Simulation summary

At the HSEsol level, Cd7Zn24AlPTe31 (Cm) shows a calculated energy gap of 2.01 eV.
According to HSEsol, Ca2ZnN2 (I4/mmm) has a calculated energy gap of 1.60 eV. In the lab, it shows an optical gap of 1.6 eV (roughly, an indirect gap, at 300 K, by diffuse reflectance, on a polycrystal).
According to HSE06, Ac2FeAlO6 (Fm-3m) has a calculated energy gap of 3.58 eV.
According to HSE06, ordered CuGaGe0.5Si0.5S4 (C2) has a calculated energy gap of 2.25 eV.
According to r²SCAN+U, Na4Cr5O10 (C2/m) has a calculated energy gap of 0.06 eV.
At the HSE06 level, NiPtP4 (P2_1/c) shows a calculated energy gap of 0.26 eV.
At the HSE06 level, ordered In0.75Ga0.25N (Pmn2_1) shows a calculated energy gap of 1.12 eV.
At the HSE06 level, Ca3SbAs (Pnma) shows a calculated energy gap of 1.66 eV.
According to r2SCAN, magnesium sesquicarbide (C2/m) has a calculated energy gap of 1.86 eV.
At the HSE06 level, ZnBe3Se4 (P3m1) shows a calculated energy gap of 3.50 eV.
At the HSE06 level, Cu3Be2Ga3Te8 (P-4) shows a calculated energy gap of 1.60 eV.
According to HSE06, Ta3V10S24 (Cm) has a calculated energy gap of 0.67 eV.